Computed values

Calculations on IrAu7 (Fm-3m) with vdW-DF2 yield a volume of 20.0 Å3/atom. Calculations on NbSbO₅ (P4/nmm, tetragonal) with r2SCAN meta-GGA yield a volume of 14.2 Å3/atom. Calculations on CaZn₂O₃ (P3m1, trigonal) with rigid-ion Morse (force field) yield a volume of 13.7 Å3/atom. With GGA-PBEsol, we obtain for Ag₃CuBr₈ (R3̄m, rhombohedral) (under 4 GPa pressure) a volume of 22.7 Å3/atom. Calculations on CaCoNiSiGe (P4mm, tetragonal) with r2SCAN meta-GGA yield a volume of 15.5 Å3/atom. Calculations on tetragonal CsO₂ (under biaxial strain of -1.2% in the (001) plane) with r2SCAN meta-GGA yield a volume of 22.6 Å3/atom. When unstrained CsO2 (I4/mmm) is measured, the volume is 24.55 Å³/atom (diffraction). With PET-OMat-S (machine-learned potential), we obtain for RuCuAl (Imma, orthorhombic) (under uniaxial strain of +0.5% in the [001] direction) a volume of 13.2 Å3/atom. With DFT-LDA, we obtain for W₄PtGaS₈ (F4̄3m, cubic) a volume of 17.6 Å3/atom. With r2SCAN meta-GGA, we obtain for Ru2AgSn4 (R-3m) a volume of 21.4 Å3/atom. Calculations on Bi2Se2Te (R3m) with DFT-LDA yield a volume of 28.9 Å3/atom. As measured, Bi2Se2Te (R-3m) has a volume of 29.43 Å³/atom (diffraction). With rMS-RPBEl, we obtain for LiZrPdAl (P4/nmm, tetragonal) a volume of 16.4 Å3/atom. Calculations on Zr₃TiSe₂Te₆ (P2/m, monoclinic) with rev-vdW-DF2 yield a volume of 28.0 Å3/atom. With SevenNet-l3i5 (machine-learned potential), we obtain for Cu₆BiSn (P6̄m2, hexagonal) a volume of 15.5 Å3/atom. Calculations on Y₄SnBiS₂ (P2/m, monoclinic) with HSE06 hybrid DFT yield a volume of 25.7 Å3/atom. With GGA-PBEsol, we obtain for Cs4Mg2SnSi (Amm2) a volume of 42.9 Å3/atom. Calculations on HgTa₂O₆ (P4₂/mnm, tetragonal) with HSE06 hybrid DFT yield a volume of 12.7 Å3/atom. Calculations on GaAl₄As₄Sb (Imm2, orthorhombic) (under biaxial strain of -0.75% in the (001) plane) with r2SCAN meta-GGA yield a volume of 23.9 Å3/atom. With MACE-MPA-0 (machine-learned potential), we obtain for Ti5Ta4Pt (P4/mmm) a volume of 17.1 Å3/atom. Calculations on FeGe₂ (I4/mcm, tetragonal) (under uniaxial strain of +1.5% in the [001] direction) with r2SCAN meta-GGA yield a volume of 14.5 Å3/atom. Calculations on In₃TlAl₂Sb₆ (Pmm2, orthorhombic) with r2SCAN meta-GGA yield a volume of 33.5 Å3/atom. Calculations on SrB2O3F2 (P31m) with HSE06 hybrid DFT yield a volume of 10.0 Å3/atom. With r2SCAN meta-GGA, we obtain for RbSc₅Te₄Se₄ (Cm, monoclinic) a volume of 29.1 Å3/atom. With EAM (force field), we obtain for TiAuAl (P63/mmc) (+0.75% biaxial strain in the (10-10) plane) a volume of 18.0 Å3/atom. Calculations on Sr₂UCu₂S₅ (C2/m, monoclinic) (under uniaxial strain of +2% in the [001] direction) with GGA-PBEsol yield a volume of 20.9 Å3/atom. Calculations on Ta₂Ni₅Pd₅ (Pmmm, orthorhombic) (under uniaxial strain of -3% in the [010] direction) with GGA-PBEsol yield a volume of 13.1 Å3/atom. With r2SCAN meta-GGA, we obtain for Sn₇Pb₂Si₅ (R3m, rhombohedral) a volume of 30.2 Å3/atom. Calculations on Sn₂Cd₃Se₂Te₃ (Imm2, orthorhombic) with r2SCAN meta-GGA yield a volume of 27.6 Å3/atom. With rev-vdW-DF2, we obtain for InSiS₃ (P3̄1m, trigonal) (under uniaxial strain of +3% in the [11̄00] direction) a volume of 22.3 Å3/atom. Calculations on TaW₂ (P6₃/mmc, hexagonal) with SevenNet-0 (machine-learned potential) yield a volume of 17.4 Å3/atom. With r2SCAN meta-GGA, we obtain for NiAuPd₃In (P6̄m2, hexagonal) a volume of 15.7 Å3/atom. With PET-OMAD-S (machine-learned potential), we obtain for NaGaCl₃Br (Cm, monoclinic) (under uniaxial strain of -2.4% in the [010] direction) a volume of 29.8 Å3/atom. With MACE-MPA-0 (machine-learned potential), we obtain for SrCaZr₃O₈ (Cm, monoclinic) a volume of 15.4 Å3/atom.